Computed values

CuCoB2O5 [P2_1/c] by r²SCAN+U => volume 9.9 Å^3/atom
AuTaWTe5 [P2/m] by r²SCAN+rVV10 => volume 27.3 Å^3/atom
ScOBr [Pmmn] by r²SCAN+D4 => volume 20.4 Å^3/atom; vs measured: volume = 20.36 Å³/atom (293 K, diffraction)
NiTiTe4 [P2_1/m] by r²SCAN+rVV10 => volume 25.6 Å^3/atom
Nb2MnH2 [P-3] by r²SCAN+rVV10 => volume 11.5 Å^3/atom
NiHfO3 [R-3] by r²SCAN+U => volume 11.3 Å^3/atom
EuTiCr3As5 [P-6m2] by DFT-r2SCAN => volume 18.7 Å^3/atom
Sr6(O2)7 [P2_1/m] by DFT-r2SCAN => volume 13.9 Å^3/atom
SrPbAs2 [I-42d] by r²SCAN+rVV10 => volume 31.3 Å^3/atom
Ni7Fe22O40 [P-1] by r²SCAN+U => volume 10.6 Å^3/atom
ZrNO4 [P-1] by r²SCAN+rVV10 => volume 12.6 Å^3/atom
Mn2GeWO6 [P-1] by r²SCAN+U => volume 11.2 Å^3/atom
GeV2Se5 [Pm] by r²SCAN+rVV10 => volume 22.4 Å^3/atom
TiMoAl6 [Cmmm] by DFT-r2SCAN => volume 15.1 Å^3/atom
Sr4ON2 [Cmc2_1] by DFT-r2SCAN => volume 20.0 Å^3/atom
LiMnAs [P4/nmm] by r²SCAN+rVV10 => volume 17.1 Å^3/atom; vs measured: volume = 18.72 Å³/atom (diffraction)